Computed values

Formula; Symmetry; System; Functional; Remark; Result; experimental value
trigonal In2Al4As5Sb; P3m1; (0001) in-plane biaxial strain of +0.5%; HSE06; -; "length of lattice vector a 4.180 Å; lattice parameter c 20.52 Å; calculated density 4.459 g cm⁻³; average distance from each atom to its closest neighbor 2.514 Å; shortest As–neighbor distance in the first coordination shell 2.459 Å; longest center-to-vertex distance in the As coordination polyhedron 2.648 Å"; -
tetragonal MnNiAl2; P4/mmm; -; PBEsol; -; formation energy from the elements -0.46 eV/atom; -
VN4; P-1; -; HSE06; not the ground state; calculated energy gap 0.00 eV; -
hexagonal tungsten disulfide (WS2); P-6m2; -; PET-OMat-S+D3(BJ) (machine-learned potential); -; volume 18.0 Å3/atom; WS2 (R3m): volume = 17.74 Å³/atom (diffraction)
cubic Hg3SnS4; Pm-3m; -; PBEsol; -; "Poisson's ratio (Voigt–Reuss–Hill average) 0.340; longitudinal sound speed in the polycrystalline material 3.684 km/s; transverse elastic wave velocity in the polycrystal 1.815 km/s; Debye temperature ΘD from the average sound velocity 219.9 K"; -
pyrite-type GeN2; -; -; N12-SX; -; "absorption edge at α = 10 μm⁻¹ 4.886 eV; 589 nm reflectivity 18.02 %; n(589 nm) 2.475; extinction coefficient κ (λ = 589 nm) 0.000; n(193 nm) 3.158; extinction coefficient κ (λ = 193 nm) 0.494"; -
triclinic CuMnO2; P-1; +2% axial strain in the [100] direction; HSE06; -; "maximum atom-resolved spin moment 3.782 μ_B; elastic strain energy 3.281 meV atom⁻¹; uniaxial stress σ (positive in tension) 4.864 GPa"; unstrained CuMnO2 (triclinic low-temperature crednerite (C-1 setting), P-1): ordered moment = 3.03 μB (for Mn, 4 K, neutron powder diffraction)
rhombohedral Sr2TeBr2; R-3m; -; vdW-DF-cx; without LO-TO splitting; highest phonon wavenumber at q = 0 (without LO–TO splitting) 165 1/cm; -
monoclinic Ni4Mo3WO16; C2; -; BEEF-vdW; -; volume 11.0 Å3/atom; -
orthorhombic HfGe2SiO8; Immm; -; PBEsol; -; formation energy from the elements -2.34 eV/atom; -
tetragonal MnFeIr2Co2Pb2; P-4m2; -; PET-OMat-S (machine-learned potential); -; lowest ω_opt(Γ) (< 0 if imaginary) 37.00 1/cm; -
ZnHgS2; P21/m; on the lattice of CdHgS2; r²SCAN+rVV10; -; reciprocal of the direction-averaged inverse hole effective mass 0.372 m0; -
tetragonal HfAu2; I4/mmm; -; PBEsol; -; lowest ω_opt(Γ) (< 0 if imaginary) 98.61 1/cm; -
rhombohedral Zr4AlN5; R-3m; lattice parameters set to Zr4CrN5 values; r2SCAN; -; "average distance from each atom to its closest neighbor 2.220 Å; average Al-site bond length (6 nearest neighbors) 2.146 Å"; -
ilmenite-type zinc metagermanate; R-3; -; DD-RSH-CAM; -; calculated min. direct gap 6.045 eV; -
YLuFe2CGe2; Cm; -; PET-OMat-S (machine-learned potential); -; volume 15.8 Å3/atom; -